Relaxed structures from a DFT study of Ir on Cd's site in CdSe (P63mc)

They can include metastable forms and reference structures, such as a clean host or a free molecule. Learned potentials proposed many of the starting structures, and made any amorphous part.

A periodic cell (Cd23IrSe24, charge +1), relaxed in r2SCAN+rVV10 with forces of up to 0.10 eV/Å left:
48
Lattice="8.6326 0 -7.0431 -4.3163 7.476 -7.0431 4.3163 7.476 7.0431" pbc="T T T"
Se 2.147 8.741 -7.993
Se 6.414 8.804 -8.028
Se 4.271 4.974 -7.91
Cd 4.435 2.516 -6.977
Cd 2.131 6.252 -7.02
Cd 6.296 6.382 -7.015
Cd 8.617 9.896 -7.012
Cd 4.281 10.028 -7.031
Se 8.639 2.573 -4.79
Se 0.004 9.95 -4.45
Se 2.089 6.228 -4.362
Se 6.409 6.278 -4.381
Se 8.667 9.934 -4.355
Se 4.314 9.971 -4.394
Se 6.492 13.713 -4.444
Se 4.296 2.493 -4.331
Se -2.15 6.201 -4.334
Cd 6.509 1.257 -3.614
Cd 8.589 5.016 -3.609
Cd -2.194 8.747 -3.648
Cd 4.269 5.014 -3.509
Cd 2.155 8.722 -3.504
Cd 6.473 8.755 -3.465
Cd 0.014 12.421 -3.527
Cd 8.614 12.443 -3.517
Cd 4.328 12.476 -3.544
Cd -0.015 4.966 -3.368
Se 4.255 4.948 -0.858
Se 8.66 5.032 -0.949
Se 2.165 8.667 -0.85
Se 0.003 12.375 -0.881
Se 4.354 12.41 -0.899
Se 1.981 1.068 -0.769
Se 6.593 8.707 -0.825
Se 11.128 8.883 -0.739
Se -0.179 4.942 -0.649
Ir 0.194 2.598 -0.152
Cd 4.247 2.431 -0.052
Cd 6.455 6.186 -0.022
Cd 10.859 6.248 -0.049
Cd 4.371 9.916 -0.024
Cd 2.139 6.204 0.095
Cd 2.18 13.49 0.071
Se 6.469 6.213 2.635
Se 4.358 10.009 2.646
Se 2.174 6.27 2.734
Cd 6.447 8.678 3.543
Cd 2.24 8.778 3.577

A periodic cell (Cd23IrSe24, charge +1, atomic moments summing to 1.5 μB), relaxed in r2SCAN+rVV10:
48
Lattice="8.6326 0 -7.0431 -4.3163 7.476 -7.0431 4.3163 7.476 7.0431" pbc="T T T"
Cd 4.299 4.996 -10.565
Se 2.139 8.748 -7.955
Se 4.254 4.979 -7.917
Se 6.449 8.714 -7.933
Cd 4.361 2.506 -7.014
Ir 8.617 2.475 -7.02
Cd 6.378 6.238 -7.027
Cd 2.118 6.254 -7.014
Cd 8.628 9.937 -7.044
Cd 4.304 9.995 -7.027
Se 8.747 2.559 -4.571
Se 4.32 2.472 -4.364
Se 2.116 6.222 -4.359
Se 6.455 6.234 -4.393
Se 0.039 9.966 -4.407
Se 4.328 9.986 -4.387
Se 8.632 9.979 -4.397
Se 6.498 13.757 -4.442
Se -2.141 6.214 -4.344
Cd 6.539 1.288 -3.565
Cd 2.137 1.239 -3.461
Cd -0.01 4.93 -3.46
Cd 4.298 4.985 -3.532
Cd 8.627 5.03 -3.515
Cd -2.101 8.72 -3.528
Cd 2.188 8.718 -3.498
Cd 6.482 8.727 -3.52
Cd 0.031 12.453 -3.527
Cd 4.344 12.494 -3.545
Se 4.279 4.959 -0.88
Se 8.651 5.026 -0.875
Se 2.149 8.648 -0.852
Se 6.541 8.704 -0.876
Se 10.981 8.866 -0.925
Se -0.003 12.43 -0.883
Se 4.304 12.464 -0.895
Se 1.952 1.239 -0.75
Se -0.115 4.78 -0.75
Cd 4.343 9.945 -0.063
Cd 4.269 2.474 -0.001
Cd 2.115 6.154 0.04
Cd 6.445 6.213 0.006
Cd 10.839 6.284 -0.043
Cd 2.144 13.622 0.059
Se 4.365 9.976 2.592
Se 2.175 6.236 2.676
Se 6.486 6.249 2.653
Cd 2.194 8.764 3.418

A periodic cell (Cd23IrSe24, charge +3), relaxed in r2SCAN+rVV10:
48
Lattice="8.6326 0 -7.0431 -4.3163 7.476 -7.0431 4.3163 7.476 7.0431" pbc="T T T"
Cd 2.122 8.695 -10.556
Se 4.287 4.982 -7.911
Se 6.463 8.729 -7.941
Se 2.151 8.755 -7.931
Cd 4.29 2.543 -6.96
Ir 8.608 2.51 -7.023
Cd 6.396 6.247 -7.048
Cd 2.147 6.263 -7.003
Cd 8.639 9.942 -7.005
Cd 4.315 9.996 -6.999
Cd 6.506 13.66 -7.023
Se 8.637 2.495 -4.665
Se 2.14 6.249 -4.36
Se 6.462 6.249 -4.43
Se 0.017 9.985 -4.41
Se 4.32 9.993 -4.373
Se 8.641 9.96 -4.359
Se 6.485 13.719 -4.407
Se 4.31 2.506 -4.33
Se -2.16 6.226 -4.315
Cd 0.017 4.945 -3.578
Cd 4.313 5.026 -3.534
Cd 8.619 5.1 -3.529
Cd -2.084 8.723 -3.523
Cd 2.172 8.74 -3.509
Cd 6.471 8.739 -3.517
Cd 0.039 12.45 -3.489
Cd 4.325 12.484 -3.504
Cd 8.608 12.451 -3.503
Se 4.333 5 -0.896
Se 8.64 5.011 -0.903
Se 2.148 8.69 -0.871
Se 6.532 8.705 -0.875
Se 0.009 12.442 -0.858
Se 4.305 12.512 -0.863
Se 0.029 4.719 -0.785
Se 11 8.867 -0.783
Se 1.904 1.393 -0.746
Cd 4.337 9.972 -0.09
Cd 4.339 2.559 0.017
Cd 6.478 6.234 0.05
Cd 2.255 6.248 0.071
Cd 2.129 13.62 0.105
Se 4.317 9.973 2.58
Se 2.197 6.232 2.694
Se 6.481 6.248 2.689
Cd 6.428 8.745 3.471
Cd 2.193 8.756 3.465

A periodic cell (Cd23IrSe24, charge -3), relaxed in r2SCAN+rVV10:
48
Lattice="8.6326 0 -7.0431 -4.3163 7.476 -7.0431 4.3163 7.476 7.0431" pbc="T T T"
Cd 4.362 5.051 -10.533
Se 2.084 8.731 -8.261
Se 4.288 5.016 -7.879
Se 6.484 8.667 -7.853
Cd 4.184 9.899 -7.214
Cd 6.596 6.118 -7.062
Cd 2.121 6.367 -7.097
Cd 4.296 2.507 -6.987
Cd -2.154 6.345 -7.045
Cd 6.536 13.728 -7.021
Ir 8.14 2.157 -6.448
Se 0.165 9.973 -4.502
Se 4.344 9.975 -4.505
Se -2.045 6.182 -4.359
Se 2.146 6.23 -4.418
Se 6.489 6.251 -4.371
Se 8.688 10.014 -4.385
Se 6.485 13.696 -4.369
Cd 6.699 1.447 -4.272
Se 4.221 2.475 -4.335
Se 9.099 2.733 -4.262
Cd 6.499 8.768 -3.563
Cd 4.305 12.459 -3.55
Cd 4.316 4.983 -3.496
Cd 8.739 5.175 -3.452
Cd -1.913 8.67 -3.467
Cd 2.244 8.71 -3.503
Cd 2.123 1.257 -3.161
Cd 0.061 4.994 -3.151
Se 2.166 8.638 -0.853
Se 6.448 8.733 -0.906
Se 10.756 8.734 -0.874
Se 0.033 12.436 -0.907
Se 4.288 12.47 -0.889
Se 4.245 4.937 -0.838
Se 8.625 5.019 -0.803
Se 1.661 1.382 -0.554
Se -0.136 4.398 -0.555
Cd 4.153 2.289 -0.179
Cd 1.894 6.042 -0.074
Cd 6.399 6.229 0.007
Cd 0.02 9.949 0.002
Cd 4.29 9.976 0.031
Se 2.252 6.372 2.593
Se 6.487 6.314 2.667
Se 4.435 10.067 2.66
Cd 4.329 4.974 3.464
Cd 2.294 8.837 3.553

A periodic cell (Cd23IrSe24, charge -2, atomic moments summing to 0.8 μB), relaxed in r2SCAN+rVV10 with forces of up to 0.17 eV/Å left:
48
Lattice="8.6326 0 -7.0431 -4.3163 7.476 -7.0431 4.3163 7.476 7.0431" pbc="T T T"
Cd 4.339 5.074 -10.54
Se 2.105 8.719 -8.243
Se 4.249 4.997 -7.885
Se 6.49 8.629 -7.837
Cd -0.123 9.767 -7.199
Cd 4.193 9.874 -7.161
Cd 2.096 6.35 -7.073
Cd -2.151 6.354 -7.051
Cd 4.289 2.489 -6.997
Cd 6.526 6.082 -7.032
Ir 8.139 2.226 -6.474
Se 0.176 9.966 -4.489
Se 4.356 10.009 -4.47
Se 4.23 2.473 -4.35
Se -2.045 6.192 -4.351
Se 2.117 6.227 -4.386
Se 6.471 6.25 -4.359
Se 8.68 10.034 -4.381
Se 6.511 13.791 -4.404
Se 9.129 2.756 -4.275
Cd 6.727 1.538 -4.195
Cd 6.507 8.768 -3.561
Cd 0.02 12.438 -3.558
Cd 4.346 12.523 -3.567
Cd 4.299 4.967 -3.517
Cd 2.262 8.718 -3.488
Cd 8.691 5.174 -3.415
Cd -1.896 8.674 -3.448
Cd 0.038 4.896 -3.268
Cd 2.155 1.245 -3.197
Se 4.258 4.918 -0.859
Se 6.443 8.713 -0.91
Se 10.755 8.76 -0.901
Se 0.026 12.441 -0.888
Se 4.277 12.458 -0.901
Se 8.606 4.991 -0.778
Se 2.127 8.583 -0.839
Se 1.726 1.402 -0.597
Se -0.11 4.498 -0.625
Cd 1.984 6.005 0.014
Cd 6.384 6.223 0.013
Cd 10.823 6.269 -0.02
Cd 4.271 9.945 -0.019
Cd 0.01 9.954 0.012
Se 4.442 9.995 2.607
Se 2.227 6.349 2.652
Se 6.478 6.305 2.667
Cd 2.274 8.845 3.522

A periodic cell (Cd23IrSe24, atomic moments summing to 2.3 μB), relaxed in r2SCAN+rVV10:
48
Lattice="8.6326 0 -7.0431 -4.3163 7.476 -7.0431 4.3163 7.476 7.0431" pbc="T T T"
Cd 4.315 4.986 -10.567
Se 4.3 4.975 -7.917
Se 2.145 8.728 -7.933
Se 6.467 8.701 -7.934
Cd 6.489 6.191 -7.068
Cd 4.338 2.484 -7.021
Ir 8.615 2.482 -7.036
Cd 2.146 6.231 -7.039
Cd -2.183 6.264 -7.024
Cd 4.315 9.963 -7.034
Cd 8.625 9.953 -7.038
Se 8.637 2.493 -4.538
Se 4.312 2.486 -4.371
Se -2.144 6.229 -4.373
Se 2.151 6.232 -4.389
Se 6.481 6.231 -4.415
Se 0.009 9.972 -4.406
Se 4.325 9.975 -4.388
Se 8.649 9.963 -4.388
Se 6.481 13.712 -4.412
Cd 2.144 1.258 -3.475
Cd 6.505 1.258 -3.541
Cd 0.009 4.967 -3.486
Cd 4.322 4.992 -3.53
Cd 8.634 4.963 -3.547
Cd -2.168 8.741 -3.544
Cd 2.164 8.725 -3.513
Cd 6.487 8.718 -3.521
Cd 0.01 12.458 -3.519
Cd 4.325 12.475 -3.52
Se 4.312 4.987 -0.878
Se 8.637 4.982 -0.892
Se 2.146 8.688 -0.867
Se 6.493 8.718 -0.874
Se 0.001 12.45 -0.87
Se 4.288 12.478 -0.872
Se 2.025 1.319 -0.811
Se 0.004 4.829 -0.823
Se 10.896 8.791 -0.823
Cd 4.286 2.489 -0.015
Cd 2.136 6.191 0.022
Cd 6.473 6.222 0.007
Cd 10.797 6.251 -0.022
Cd 4.313 9.965 -0.023
Se 4.327 9.974 2.622
Se 2.163 6.245 2.672
Se 6.479 6.248 2.658
Cd 2.188 8.743 3.554

A periodic cell (Cd23IrSe24, charge +2, atomic moments summing to 0.7 μB), relaxed in r2SCAN+rVV10 with forces of up to 0.15 eV/Å left:
48
Lattice="8.6326 0 -7.0431 -4.3163 7.476 -7.0431 4.3163 7.476 7.0431" pbc="T T T"
Se 2.15 8.737 -7.963
Se 6.448 8.755 -7.988
Se 4.283 4.97 -7.922
Cd 6.521 13.666 -7.068
Cd 4.357 2.522 -6.971
Cd 2.137 6.244 -7.016
Cd 6.35 6.302 -7.031
Cd 8.633 9.923 -7.017
Cd 4.303 10.005 -7.024
Se 8.625 2.557 -4.7
Se 2.111 6.231 -4.363
Se 6.428 6.26 -4.409
Se 8.651 9.943 -4.365
Se 0.01 9.955 -4.437
Se 4.319 9.972 -4.393
Se 6.483 13.71 -4.437
Se 4.301 2.495 -4.337
Se -2.153 6.203 -4.339
Cd 6.466 1.231 -3.563
Cd 8.597 5.061 -3.571
Cd -2.14 8.722 -3.59
Cd 0.002 4.948 -3.455
Cd 4.286 5.014 -3.517
Cd 2.167 8.725 -3.508
Cd 6.472 8.742 -3.492
Cd 0.023 12.426 -3.527
Cd 8.608 12.445 -3.524
Cd 4.324 12.467 -3.531
Se 4.295 4.976 -0.876
Se 8.645 5.011 -0.929
Se 2.161 8.681 -0.865
Se 6.555 8.707 -0.855
Se 0.016 12.411 -0.885
Se 4.324 12.461 -0.888
Se 1.934 1.251 -0.783
Se 11.048 8.845 -0.778
Se -0.054 4.808 -0.697
Ir 0.049 2.519 -0.037
Cd 4.303 2.494 -0.025
Cd 6.469 6.21 0.003
Cd 4.354 9.947 -0.046
Cd 2.198 6.232 0.083
Cd 2.157 13.581 0.068
Se 6.475 6.218 2.65
Se 4.343 9.987 2.613
Se 2.181 6.246 2.71
Cd 6.44 8.696 3.5
Cd 2.217 8.765 3.502

A periodic cell (Cd23IrSe24, charge -1, atomic moments summing to 1.6 μB), relaxed in r2SCAN+rVV10 with forces of up to 0.14 eV/Å left:
48
Lattice="8.6326 0 -7.0431 -4.3163 7.476 -7.0431 4.3163 7.476 7.0431" pbc="T T T"
Cd 4.31 4.995 -10.55
Cd 6.38 8.786 -10.597
Se 4.298 4.969 -7.899
Se 2.158 8.721 -7.925
Se 6.451 8.736 -7.937
Cd 6.474 6.231 -7.055
Cd -0.038 9.928 -7.056
Cd 4.386 2.461 -7.03
Cd 2.145 6.221 -7.031
Cd 4.308 9.975 -7.014
Cd 8.614 9.955 -7.016
Se 8.611 2.511 -4.639
Se 4.315 2.495 -4.37
Se -2.152 6.246 -4.354
Se 2.128 6.222 -4.374
Se 6.471 6.233 -4.388
Se -0.02 9.969 -4.395
Se 4.308 9.964 -4.363
Se 8.655 9.962 -4.36
Se 6.472 13.723 -4.395
Cd 2.159 1.245 -3.483
Cd 6.537 1.291 -3.545
Cd 8.617 4.91 -3.528
Cd 4.311 4.996 -3.505
Cd 2.13 8.719 -3.502
Cd 6.483 8.716 -3.493
Cd -0.017 12.458 -3.502
Cd 4.319 12.473 -3.511
Cd -0.02 4.974 -3.418
Cd 10.824 8.744 -3.396
Se 8.645 4.995 -0.868
Se 2.131 8.677 -0.851
Se -0.021 12.449 -0.85
Se 4.322 12.412 -0.864
Se 2.12 1.174 -0.838
Se -0.063 4.841 -0.772
Se 4.261 4.969 -0.849
Se 6.508 8.695 -0.845
Se 10.993 8.862 -0.754
Ir 0.176 2.477 -0.088
Cd 6.449 6.186 0.004
Cd 10.793 6.326 -0.018
Cd 4.316 9.914 0.007
Cd 2.166 13.648 0.038
Cd 2.066 6.177 0.052
Se 6.463 6.226 2.657
Se 2.137 6.258 2.706
Se 4.322 9.977 2.655

A periodic cell (Cd23IrSe24, charge -1), relaxed in r2SCAN+rVV10 with forces of up to 0.12 eV/Å left:
48
Lattice="8.6326 0 -7.0431 -4.3163 7.476 -7.0431 4.3163 7.476 7.0431" pbc="T T T"
Cd 4.322 5.038 -10.549
Se 2.117 8.747 -7.988
Se 4.25 4.984 -7.896
Se 6.438 8.69 -7.857
Cd 4.417 2.474 -7.051
Cd -2.131 6.245 -7.05
Cd -0.145 9.848 -7.068
Cd 6.456 6.176 -7.029
Cd 2.108 6.266 -7.01
Cd 4.267 9.985 -7.033
Ir 8.422 2.358 -6.764
Se 4.325 2.444 -4.382
Se 8.9 2.632 -4.41
Se -2.115 6.216 -4.375
Se 6.455 6.211 -4.363
Se 0.076 9.962 -4.405
Se 4.33 9.986 -4.376
Se 8.617 10.022 -4.421
Se 6.522 13.801 -4.447
Se 2.095 6.202 -4.344
Cd 6.648 1.384 -3.636
Cd 4.369 12.519 -3.562
Cd 4.285 4.95 -3.51
Cd 2.199 8.699 -3.467
Cd 6.495 8.717 -3.531
Cd 0.029 12.46 -3.535
Cd 8.653 5.069 -3.415
Cd -2.04 8.694 -3.447
Cd 2.145 1.232 -3.327
Cd -0.047 4.908 -3.341
Se 10.957 8.866 -1.048
Se 4.24 4.918 -0.851
Se 6.543 8.696 -0.882
Se 0.015 12.449 -0.885
Se 4.316 12.436 -0.91
Se 8.659 5.048 -0.781
Se 2.137 8.601 -0.821
Se 1.815 1.291 -0.678
Se -0.176 4.614 -0.686
Cd 10.87 6.381 -0.072
Cd 4.34 9.922 -0.066
Cd 1.974 6.043 -0.002
Cd 6.401 6.203 0.003
Cd -0.011 9.954 -0.028
Se 2.176 6.241 2.64
Se 4.414 9.987 2.585
Se 6.492 6.267 2.655
Cd 2.203 8.781 3.349

A periodic cell (Cd23IrSe24, charge -1, atomic moments summing to 1.5 μB), relaxed in r2SCAN+rVV10 with forces of up to 0.21 eV/Å left:
48
Lattice="8.6326 0 -7.0431 -4.3163 7.476 -7.0431 4.3163 7.476 7.0431" pbc="T T T"
Cd 4.352 5.025 -10.549
Se 4.307 4.974 -7.895
Se 2.102 8.727 -7.905
Se 6.463 8.655 -7.863
Cd -2.176 6.33 -7.055
Cd 6.559 6.12 -7.05
Cd 2.143 6.224 -7.019
Cd 4.291 9.946 -7.03
Ir 8.417 2.331 -6.759
Se 4.329 2.471 -4.393
Se -2.107 6.245 -4.385
Se 2.147 6.213 -4.363
Se 6.496 6.235 -4.386
Se 0.025 9.978 -4.398
Se 4.332 9.994 -4.374
Se 8.637 10.013 -4.42
Se 6.521 13.769 -4.399
Se 8.742 2.599 -4.334
Cd 6.568 1.333 -3.53
Cd 4.338 4.971 -3.522
Cd -2.123 8.731 -3.468
Cd 2.174 8.719 -3.513
Cd 6.505 8.731 -3.531
Cd 4.353 12.516 -3.542
Cd 2.152 1.28 -3.379
Cd -0.005 4.941 -3.397
Cd 8.676 5.061 -3.426
Se 10.896 8.767 -0.983
Se 4.298 4.967 -0.868
Se 2.144 8.647 -0.864
Se 6.501 8.727 -0.882
Se 0.012 12.457 -0.874
Se 4.281 12.487 -0.886
Se 1.866 1.38 -0.751
Se -0.043 4.617 -0.769
Se 8.642 5.002 -0.786
Cd 4.179 2.446 -0.019
Cd 2.027 6.093 -0.048
Cd 6.439 6.237 0.022
Cd 10.829 6.311 -0.019
Cd 8.721 9.923 -0.014
Cd -0.003 9.954 -0.027
Cd 4.31 9.964 -0.05
Se 2.18 6.24 2.609
Se 4.367 9.989 2.588
Se 6.489 6.281 2.669
Cd 2.195 8.751 3.429
Cd 4.334 5.003 3.517

A periodic cell (Cd47IrSe48, charge +1, atomic moments summing to 1.5 μB), relaxed in r2SCAN+rVV10:
96
Lattice="0 0 14.0861 12.9489 7.476 0 0 14.9521 0" pbc="T T T"
Cd 4.249 2.477 0.026
Cd 2.115 6.156 0.042
Cd 6.462 6.217 0.01
Cd 4.328 9.92 0.009
Cd 8.7 9.99 0.004
Ir 12.946 9.96 0.016
Cd 6.444 13.712 0.028
Cd 10.692 13.724 0.044
Cd 12.945 17.409 0.026
Cd 8.615 17.473 0.002
Cd 2.139 13.607 0.054
Se 0.139 2.57 2.454
Se 10.826 6.273 2.614
Se 8.681 9.977 2.64
Se 8.648 17.471 2.647
Se 2.187 6.246 2.672
Se 6.483 6.234 2.653
Se 0.012 9.971 2.668
Se 4.343 9.963 2.654
Se 2.169 13.689 2.683
Se 6.48 13.714 2.669
Se 10.779 13.724 2.675
Se 4.355 17.461 2.66
Cd 0.01 5.042 3.524
Cd 8.662 5.017 3.514
Cd 6.507 8.723 3.527
Cd 10.878 8.768 3.458
Cd 2.225 16.186 3.516
Cd 6.508 16.207 3.547
Cd 10.792 16.221 3.55
Cd 12.944 19.936 3.545
Cd 4.338 4.993 3.564
Cd 2.178 8.741 3.552
Cd 4.337 12.445 3.554
Cd 8.629 12.465 3.551
Se 10.828 8.741 6.107
Se 0.004 4.991 6.159
Se 4.318 4.982 6.209
Se 8.648 4.997 6.161
Se 2.17 8.711 6.196
Se 6.49 8.724 6.171
Se 0.009 12.459 6.186
Se 4.32 12.454 6.196
Se 8.638 12.469 6.191
Se 2.173 16.196 6.152
Se 6.477 16.211 6.192
Se 10.793 16.197 6.193
Cd 0.027 2.501 7.01
Cd 10.803 6.25 7.024
Cd 8.657 9.966 7.017
Cd 2.157 6.223 7.083
Cd 6.488 6.233 7.051
Cd 0.009 9.964 7.056
Cd 4.329 9.959 7.067
Cd 2.165 13.711 7.059
Cd 6.474 13.714 7.057
Cd 10.8 13.706 7.068
Cd 4.315 17.441 7.082
Cd 8.639 17.459 7.055
Se 0.037 2.499 9.656
Se 2.12 6.201 9.742
Se 6.466 6.221 9.7
Se 10.793 6.234 9.679
Se 4.317 9.95 9.718
Se 0.005 9.957 9.701
Se 8.633 9.964 9.673
Se 2.166 13.716 9.713
Se 6.468 13.709 9.702
Se 10.811 13.695 9.721
Se 4.282 17.418 9.741
Se 8.628 17.448 9.707
Cd 10.819 8.743 10.464
Cd 0.005 12.452 10.543
Cd 8.628 12.462 10.543
Cd 2.123 1.232 10.638
Cd 4.31 4.976 10.571
Cd 8.633 4.991 10.57
Cd 2.156 8.706 10.59
Cd 6.483 8.711 10.578
Cd 4.319 12.447 10.574
Cd 12.927 12.413 10.637
Cd 6.473 16.199 10.581
Cd 10.788 16.199 10.568
Se 4.288 4.961 13.223
Se 8.667 5.036 13.221
Se 2.147 8.653 13.242
Se 6.538 8.718 13.228
Se 11.005 8.854 13.16
Se 4.306 12.431 13.225
Se 8.589 12.463 13.194
Se 6.428 16.212 13.234
Se 10.772 16.19 13.219
Se 12.944 19.892 13.194
Se 1.948 1.229 13.35
Se 12.832 12.271 13.351
Cd 10.853 6.283 14.057

A periodic cell (Cd47IrSe48, charge +3), relaxed in r2SCAN+rVV10:
96
Lattice="0 0 14.0861 12.9489 7.476 0 0 14.9521 0" pbc="T T T"
Cd 4.364 2.556 0.041
Cd 2.248 6.233 0.045
Cd 6.477 6.224 0.028
Cd 8.584 10.037 0.045
Cd 2.117 13.611 0.05
Cd 6.467 13.7 0.031
Cd 10.695 13.708 0.041
Cd 12.938 17.429 0.03
Cd 10.831 21.094 0.042
Se 0.005 2.493 2.349
Se 4.32 9.965 2.632
Se 8.632 17.445 2.628
Se 4.323 2.51 2.652
Se 2.181 6.224 2.655
Se 6.475 6.228 2.659
Se 0 9.964 2.661
Se 8.633 9.987 2.655
Se 2.144 13.686 2.659
Se 6.474 13.703 2.662
Se 10.767 13.701 2.652
Se 10.809 21.167 2.651
Cd 2.167 8.739 3.546
Cd 6.461 8.715 3.545
Cd 10.722 8.678 3.505
Cd 12.947 12.551 3.504
Cd 2.235 16.153 3.506
Cd 6.494 16.193 3.544
Cd 10.782 16.217 3.547
Cd 8.623 19.924 3.543
Cd 4.336 4.991 3.581
Cd 4.331 12.441 3.551
Cd 8.615 12.469 3.584
Cd 12.947 19.911 3.583
Se 2.145 1.252 6.126
Se 0.001 4.965 6.124
Se 10.809 8.728 6.126
Se 4.312 4.977 6.212
Se 2.164 8.706 6.184
Se 6.483 8.729 6.182
Se 4.302 12.456 6.187
Se 8.638 12.454 6.215
Se 6.463 16.205 6.182
Se 10.785 16.18 6.184
Se 8.647 19.936 6.18
Se 12.947 19.937 6.214
Cd 0.002 2.491 7.004
Cd 6.488 6.234 7.035
Cd 0 9.949 7.034
Cd 6.462 13.71 7.036
Cd 8.63 17.442 7.048
Cd 2.148 6.22 7.059
Cd 10.79 6.241 7.059
Cd 4.317 9.961 7.061
Cd 8.644 9.956 7.055
Cd 2.158 13.716 7.056
Cd 10.804 13.695 7.06
Cd 4.306 17.435 7.062
Se 0.004 2.489 9.658
Se 2.137 6.22 9.725
Se 6.48 6.229 9.682
Se 10.786 6.245 9.724
Se 8.646 9.946 9.722
Se 0 9.953 9.682
Se 4.316 9.961 9.71
Se 2.164 13.719 9.722
Se 6.465 13.705 9.683
Se 10.81 13.694 9.724
Se 4.301 17.424 9.727
Se 8.629 17.44 9.699
Cd 2.134 1.25 10.517
Cd 0 4.952 10.519
Cd 4.327 4.987 10.507
Cd 10.817 8.733 10.508
Cd 0 12.438 10.504
Cd 8.617 12.46 10.503
Cd 10.789 16.207 10.55
Cd 2.155 8.729 10.563
Cd 6.465 8.707 10.563
Cd 4.327 12.449 10.559
Cd 6.484 16.184 10.558
Cd 8.619 19.926 10.555
Se 4.322 4.981 13.165
Se 8.651 5.015 13.206
Se 2.135 8.684 13.214
Se 6.514 8.714 13.214
Se 0 12.44 13.163
Se 4.294 12.484 13.211
Se 8.62 12.458 13.162
Se 6.434 16.19 13.209
Se 10.803 16.159 13.204
Se 1.935 1.364 13.321
Se 0 4.722 13.321
Se 11.016 8.846 13.317
Ir 0.001 2.486 14.075
Cd 4.316 9.959 14.077
Cd 8.627 17.442 14.072

A periodic cell (Cd47IrSe48, atomic moments summing to 2.3 μB), relaxed in r2SCAN+rVV10:
96
Lattice="0 0 14.0861 12.9489 7.476 0 0 14.9521 0" pbc="T T T"
Cd 2.126 6.183 0.013
Cd 6.471 6.229 0.004
Cd 4.305 9.967 0.002
Cd 8.667 9.962 0.013
Ir 12.941 9.962 0.002
Cd 2.125 13.741 0.014
Cd 6.465 13.702 0.005
Cd 12.944 17.437 0.004
Se 0.001 2.494 2.492
Se 4.315 2.493 2.64
Se 10.792 6.233 2.636
Se 10.789 13.702 2.636
Se 8.633 17.444 2.645
Se 2.158 6.227 2.656
Se 6.475 6.23 2.652
Se 4.315 9.969 2.652
Se 8.634 9.969 2.656
Se 2.153 13.708 2.657
Se 6.473 13.706 2.653
Se 12.947 17.445 2.652
Cd 2.138 1.264 3.49
Cd 4.319 4.98 3.531
Cd 2.155 8.722 3.531
Cd 6.474 8.723 3.533
Cd 10.818 8.733 3.491
Cd 12.942 12.434 3.489
Cd 4.312 12.462 3.533
Cd 8.634 12.464 3.528
Cd 6.47 16.201 3.524
Cd 10.789 16.189 3.521
Cd 8.64 19.939 3.523
Cd 12.94 19.938 3.529
Se 2.153 1.251 6.14
Se 10.798 8.726 6.141
Se 12.947 12.454 6.139
Se 4.315 4.981 6.18
Se 8.638 4.987 6.172
Se 2.157 8.719 6.18
Se 6.475 8.726 6.182
Se 4.31 12.462 6.181
Se 8.634 12.462 6.178
Se 6.468 16.201 6.174
Se 10.79 16.191 6.171
Se 12.946 19.938 6.178
Cd 0.002 2.494 7.029
Cd 6.477 6.229 7.05
Cd 8.633 17.444 7.046
Cd 4.306 2.487 7.056
Cd 2.149 6.222 7.051
Cd 10.793 6.242 7.054
Cd 4.314 9.969 7.059
Cd 8.644 9.966 7.05
Cd 2.153 13.719 7.053
Cd 6.473 13.707 7.051
Cd 10.799 13.699 7.054
Cd 12.946 17.443 7.051
Se 0.002 2.494 9.67
Se 4.301 2.483 9.708
Se 2.144 6.224 9.702
Se 6.472 6.231 9.696
Se 10.79 6.25 9.706
Se 0 9.97 9.697
Se 4.315 9.97 9.708
Se 8.645 9.958 9.7
Se 2.157 13.724 9.704
Se 6.472 13.704 9.698
Se 10.805 13.695 9.706
Se 8.633 17.444 9.693
Cd 2.133 1.258 10.608
Cd 0.003 4.959 10.606
Cd 4.311 4.983 10.567
Cd 8.635 4.987 10.566
Cd 2.155 8.718 10.579
Cd 6.478 8.724 10.576
Cd 10.815 8.742 10.602
Cd -0.001 12.464 10.566
Cd 4.308 12.465 10.579
Cd 8.633 12.456 10.565
Cd 6.471 16.198 10.569
Cd 10.79 16.193 10.568
Se 4.309 4.984 13.212
Se 8.644 4.993 13.215
Se 2.146 8.687 13.226
Se 6.49 8.731 13.225
Se 4.285 12.477 13.226
Se 8.62 12.452 13.21
Se 6.443 16.199 13.217
Se 10.792 16.168 13.216
Se 12.943 19.93 13.211
Se 2.019 1.312 13.266
Se 10.914 8.798 13.263
Se 12.939 12.304 13.266
Cd 4.267 2.488 14.076
Cd 10.803 6.263 14.072
Cd 10.802 13.661 14.072
Cd 8.628 17.436 14.081
